DFT results

BeCa2N2 (space group No. 139) by PET-OMAD-S (machine-learned potential) -> volume 14.2 Å^3/atom
Ga3NAs2 (space group No. 25) by r2SCAN (remark: without LO-TO splitting) -> ω_max(Γ) 582 cm⁻¹
Nb3Ti3C4N2 (space group No. 99) by SG4 -> E_form -1.04 eV per atom
RbN3 (space group No. 166) by PBEsol (remark: without LO-TO splitting) -> ω_max(Γ) 2151 cm⁻¹ [expt.: RbN3 (I4/mcm): highest zone-centre phonon = 2008 cm⁻¹ (infrared)]
Y2AgAl7 (space group P-4m2) by PBEsol -> mean density of states in a window of roughly ±0.2 eV centred on EF 0.397 states/eV per atom, polycrystalline shear modulus in the Voigt-Reuss-Hill approximation 29.15 GPa, Young's modulus (Voigt–Reuss–Hill average) 78.11 GPa, elastic constant C11 113.2 GPa, elastic constant C12 62.90 GPa, elastic constant C13 60.44 GPa
ZnIrPt2 (space group No. 65) by PBEsol -> Poisson's ratio (Voigt–Reuss–Hill average) 0.313, vL (polycrystal) 4.743 km s⁻¹, transverse elastic wave velocity in the polycrystal 2.474 km s⁻¹, Debye temperature derived from elastic moduli 339.5 K
Cd2Cu4SiGeS8 (space group No. 6) by r2SCAN+D3(BJ)-ATM -> average electron effective mass 0.20 m₀
GaAgMgSe2S (space group No. 1) by optPBE-vdW -> enthalpy of mixing ΔH_mix from the Cm end members MgAgGaSe3 and MgAgGaS3 -4.107 meV atom⁻¹